Computed values

1. monoclinic FeAgNaBr₄ (P2/m): DFT-PBEsol mean density of states in a window of roughly ±0.4 eV centred on E_F 0.466 states/eV per atom, spin polarization near the Fermi level -99.94 %, arithmetic mean of the Voigt and Reuss shear moduli 9.67 GPa, modulus of elasticity (Hill average) 25.51 GPa, Γ-point frequency of the computational cell's topmost phonon branch 189.1 cm^-1, largest atomic spin magnetic moment 3.504 μ_B
2. tetragonal Al₄NiSi (P4/mmm), at the lattice parameters of PtAl₄Si: DFT-PBEsol mean density of states in a window of roughly ±0.2 eV centred on E_F 0.343 states/eV per atom
3. monoclinic Al₂InNP₂ (Cm): DFT-PBEsol E_f -0.5 eV atom⁻¹
4. tetragonal Al₃As₂Sb (I-4m2), biaxially strained by +1.5% in the (110) plane: hybrid DFT (HSE06) theoretical band gap 1.7 eV
5. trigonal ThAg₂Br₆ (P-31m): MACE-MPA-0+D3(BJ) (machine-learned potential) bulk modulus B 18 GPa
6. CrBr2Cl (P1): hybrid DFT (HSE06) largest atomic spin magnetic moment 2.945 μ_B
7. rhombohedral NiSrF₆ (R-3): GW (G₀W₀@PBE) theoretical E_g^dir 4.723 eV
8. tetragonal MgCaSe₂ (P4/mmm), biaxially strained by -0.5% in the (100) plane: DFT-PBEsol theoretical band gap 1.3 eV
9. monoclinic Al₂NiPt (Cm): TPSS mean density of states in a window of roughly ±0.2 eV centred on E_F 0.224 states/eV per atom, mean magnitude of the group velocity on the Fermi surface 6.651 10⁵ m/s
10. rhombohedral GaInSSe₂ (R3m): AFQMC cohesion energy 3.490 eV atom⁻¹
11. orthorhombic Sn₃InAg₂ (Fmm2): PET-OMat-S (machine-learned potential) bulk modulus B 55 GPa
12. rhombohedral TaTe₂H (R3m): rev-vdW-DF2 arithmetic mean of the Voigt and Reuss shear moduli 29.26 GPa, modulus of elasticity (Hill average) 71.42 GPa, single-crystal elastic constant C11 153.8 GPa, single-crystal elastic constant C12 38.81 GPa, single-crystal elastic constant C13 11.32 GPa
13. trigonal RuHf₂ (P-3m1): TPSS (remark: doubtful: it includes the strain energy of another functional's geometry) E_f -0.3 eV atom⁻¹
14. Cd3SnSeTe3 (P4/mmm): DFT (LDA) mean density of states in a window of roughly ±0.2 eV centred on E_F 0.259 states/eV per atom
15. tetragonal InRhIrTi (I-4m2), (001) biaxial strain, ε_∥ = +1%, ε_⊥ = 0: hybrid DFT (HSE06) mean density of states in a window of roughly ±0.2 eV centred on E_F 0.233 states/eV per atom, mean magnitude of the group velocity on the Fermi surface 7.693 10⁵ m/s, energy relative to the unstrained structure 4.550 meV/atom, mean in-plane stress σ_∥ (positive = tensile) 4.567 GPa
16. orthorhombic CuIrSc (Cmcm): HSEsol+SOC mean density of states in a window of roughly ±0.2 eV centred on E_F 0.427 states/eV per atom
17. rhombohedral GaZnPdCa (R3m): PET-OMAD-S (machine-learned potential) E_f -0.5 eV atom⁻¹
18. cubic perovskite cesium magnesium trichloride (Pm-3m): BLYP E_f -2.0 eV atom⁻¹
19. rhombohedral Zr₂CdN (R-3m): DFT-PBEsol mean density of states in a window of roughly ±0.2 eV centred on E_F 0.540 states/eV per atom, mean magnitude of the group velocity on the Fermi surface 3.898 10⁵ m/s, arithmetic mean of the Voigt and Reuss shear moduli 67.16 GPa, modulus of elasticity (Hill average) 171.8 GPa, single-crystal elastic constant C11 247.6 GPa, single-crystal elastic constant C12 58.72 GPa
20. rhombohedral Ba₂TlKBr₆ (R3), at the lattice parameters of KTlPb₂Br₆: hybrid DFT (HSE06) lowest ω_opt(Γ) (< 0 if imaginary) 27.37 cm^-1
21. rhombohedral Zr₃N₂ (R-3m): DFT (r2SCAN) D_calc 6.882 g/cm^3, ⟨d_NN⟩ 2.297 Å, unit cell dimension a 3.264 Å, lattice parameter c 23.66 Å, mean first-shell distance at the Zr site 2.298 Å
22. Ga6AlP5As2 (R3m): hybrid DFT (HSE06) (remark: doubtful: it includes the strain energy of another functional's geometry) E_f -0.5 eV atom⁻¹
23. rhombohedral SnZnCl₆ (R-3): DFT-PBEsol bulk modulus B 29 GPa
24. rock-salt bismuth monoselenide: DFT (LDA) cell volume per atom 27 Å^3/atom [lab value: volume 26.87 Å³/atom (diffraction)]